orthorhombic H1 La1 Ni1 O3 [Pmc21, No. 26], transition: Néel by r2SCAN+U fit to orders, Monte Carlo → Néel temperature from energy mapping 173 K
orthorhombic F5 Fe2 K1 O1 [Immm, No. 71] by r2SCAN+U fit to orders, Monte Carlo → Néel temperature from energy mapping 487 K
Mn3Pd2F10 [Pnnm] by r2SCAN+U fit to orders, Monte Carlo → Néel temperature from energy mapping 209 K
orthorhombic Cl2 Cr1 F1 [Immm, No. 71] by r2SCAN+U fit to orders, Monte Carlo → Néel temperature from energy mapping 28 K
tetragonal thallium copper iron selenide TlCuFe2Se4 [P4122, No. 91], transition: Néel by r2SCAN+rVV10 fit to orders, Monte Carlo → Néel temperature from energy mapping 618 K
cubic cesium iron oxide CsFeO2 [Fd-3m, No. 227], transition: Néel by r2SCAN+U fit to orders, Monte Carlo → Néel temperature from energy mapping 944 K
CdCl2-type cobalt(II) chloride, transition: Néel by r2SCAN+U+rVV10 fit to orders, Monte Carlo → Néel temperature from energy mapping 20 K [experiment: Néel temperature = 25 K (hexagonal layer, weighted mean of several measurement methods)]
trigonal cesium iron chloride Cs3Fe2Cl9 [P-3m1, No. 164] by r2SCAN+U+rVV10 fit to orders, Monte Carlo → Néel temperature from energy mapping 100 K [experiment: Cs3Fe2Cl9 (P63/mmc): Néel temperature = 5.4 K (roughly, by neutron diffraction, on a powder)]
monoclinic cobalt(III) fluoride [C2/c, No. 15] by r2SCAN+U fit to orders, Monte Carlo → Néel temperature from energy mapping 369 K [experiment: CoF3 (R-3c): Néel temperature = 460 K (Mössbauer spectroscopy)]
monoclinic sodium chromium fluoride NaCrF4 [P21/c, No. 14] by r2SCAN+U fit to orders, Monte Carlo → Néel temperature from energy mapping 6 K
CoFeVO5 [C2/c], transition: Néel by r2SCAN+U fit to orders, Monte Carlo → Néel temperature from energy mapping 217 K
monoclinic trirutile CrTa2O6, transition: Néel by r2SCAN+U fit to orders, Monte Carlo → Néel temperature from energy mapping 28 K [experiment: Néel temperature = 10.3 K (by neutron diffraction, on a powder)]
orthorhombic As1 K1 Mn4 Se3 [Amm2, No. 38], transition: Néel by r2SCAN fit to orders, Monte Carlo → Néel temperature from energy mapping 454 K
tetragonal rubidium nickel iron chloride Rb2NiFeCl6 [P4/mmm, No. 123] by r2SCAN+U+rVV10 fit to orders, Monte Carlo → Néel temperature from energy mapping 258 K
orthorhombic cesium cobalt oxide CsCoO2 [Pna21, No. 33], transition: Néel by r2SCAN+U fit to orders, Monte Carlo → Néel temperature from energy mapping 681 K [experiment: CsCoO2 (Cmce): Néel temperature = 423.7 K (by muon-spin relaxation)]
AlCr3O6 [P2], transition: Néel by r2SCAN+U fit to orders, Monte Carlo → Néel temperature from energy mapping 144 K